DFT results

spinel zinc gallate (Fd-3m), ε_[111] = +3.6%, uniaxial by GGA-PBE => theoretical direct gap E_g,dir 2.492 eV
Na2WO4 (Fd-3m) by GGA-PBE => lattice parameter along the a axis 9.250 angstrom, crystallographic density D_x 4.932 g/cc, nearest-neighbor distance averaged over all atoms 1.985 angstrom, minimum first-shell coordination distance d_min of Na 2.431 angstrom, first-shell Na bond distance (max.) 2.431 angstrom; vs experiment: a = 9.108 Å (spinel)
C15 ZrZn₂ (Fd-3m) by GGA-PBEsol => lowest ω_opt(Γ) (< 0 if imaginary) 100.8 cm^-1
elpasolite (dipotassium sodium hexafluoroaluminate) by PET-MAD-S 1.6 (machine-learned potential) => cell volume per atom 13.2 Å^3/atom; vs experiment: volume 13.36 Å³/atom (diffraction)
AlBAs₂ (R3m), ε_[1-100] = +2.4%, uniaxial by PET-MAD-S 1.6 (machine-learned potential) => ΔE vs. the undeformed cell 4.676 meV atom⁻¹, uniaxial stress σ (positive in tension) 3.372 GPa
Fe4Co3Ni (Cmmm), +1.5% uniaxial strain along [010] by MEAM (force field) => ΔE vs. the undeformed cell 0.428 meV atom⁻¹, uniaxial stress σ (positive in tension) 0.767 GPa
InGaO₃ (R3c), +3% isotropic strain within the (11-20) plane by PW91 => ΔE vs. the undeformed cell 14.33 meV atom⁻¹, avg. in-plane stress (+ = tension) 6.199 GPa
SbInSe₂Te, sheet, +0.5% in-plane biaxial strain by GLLB-SC => theoretical direct gap E_g,dir 0.589 eV
L1₁-ordered CuPt by PET-OMat-S (machine-learned potential) => cell volume per atom 13.9 Å^3/atom
SrBaHf₂O₆ (P4/mmm) by MACE-MPA-0 (machine-learned potential) => cell volume per atom 14.5 Å^3/atom
AlBiFe2O6 (R3), at 3 GPa by GGA-PBE => highest spin moment of any atom 3.514 μ_B
CoAg₃ (Cmmm) by r²SCAN => DOS near E_F (about ±0.2 eV) 0.502 states/eV per atom, mean magnitude of the group velocity on the Fermi surface 6.719 10⁵ m/s, spin polarization near the Fermi level -45.72 %, highest spin moment of any atom 1.971 μ_B
ScAlSb2 (P3m1) by GGA-PBE => formation enthalpy -0.26 eV atom⁻¹
wolframite-type ScTaO4 (P2/c), +1.6% biaxial strain in the (100) plane by GGA-PBEsol => ΔE vs. the undeformed cell 3.692 meV atom⁻¹, avg. in-plane stress (+ = tension) 3.491 GPa
IrPdNi₂Si₄ (Pm) by PET-OMat-S (machine-learned potential) => cell volume per atom 13.6 Å^3/atom
SnZnSe₂, sheet by r²SCAN (remark: doubtful) => E_vac − E_CBM 3.94 eV